Cs2NaHoS3 (C2/m)
functional: r2SCAN
density: 3.70 g/cm³
energy above competing phases: 111 meV/atom

Cs<sub>4</sub>Pb<sub>4</sub>Sn<sub>5</sub> (I4mm)
functional: r2SCAN
formation energy: -0.31 eV per atom

Cu<sub>2</sub>Mn<sub>4</sub>Se<sub>5</sub> (Cm)
functional: r2SCAN
magnetic moment: 0.00 μB per atom

Na<sub>5</sub>Cr<sub>2</sub>Nb<sub>3</sub>O<sub>10</sub> (P-6m2)
functional: r2SCAN
magnetic moment: 0.00 μB per atom

RbV<sub>2</sub>Te<sub>2</sub> (P4/mmm)
functional: r²SCAN+rVV10
magnetic moment: 0.00 μB per atom

pyrochlore Mn<sub>2</sub>In<sub>2</sub>O<sub>7</sub>
functional: r2SCAN
volume: 10.4 Å³ per atom

BPO<sub>4</sub> (boron phosphate) (C222<sub>1</sub>)
functional: DD-r²SCANH
theoretical band gap: 11.52 eV

CuIn<sub>3</sub>P<sub>2</sub>Te<sub>2</sub> (P-4m2)
functional: HSE06
theoretical band gap: 0.75 eV

KOH·5H<sub>2</sub>O (Cmm2)
functional: r²SCAN+rVV10
formation energy: -1.14 eV per atom

NaClF<sub>2</sub> (C2/m)
functional: r2SCAN
energy above competing phases: 3 meV/atom

InCl (indium(I) chloride) (P4/nmm)
functional: r2SCAN
volume: 30.2 Å³ per atom
measured: InCl (P213): volume 29.56 Å³/atom (diffraction)

Ba<sub>2</sub>Ag<sub>9</sub>Al<sub>8</sub> (R-3m)
functional: PBEsol
magnetic moment: 0.00 μB per atom

P<sub>8</sub>S<sub>19</sub> (P1)
functional: r²SCAN+D4
formation energy: -0.21 eV per atom

Sm<sub>2</sub>Mo<sub>2</sub>C<sub>3</sub> (C2/m)
functional: r2SCAN
volume: 15.7 Å³ per atom

Sc<sub>4</sub>P<sub>3</sub> (R-3m)
functional: r²SCAN+rVV10
volume: 20.1 Å³ per atom

Ba<sub>2</sub>CoUO<sub>6</sub> (Fm-3m)
functional: r²SCAN+U
volume: 14.8 Å³ per atom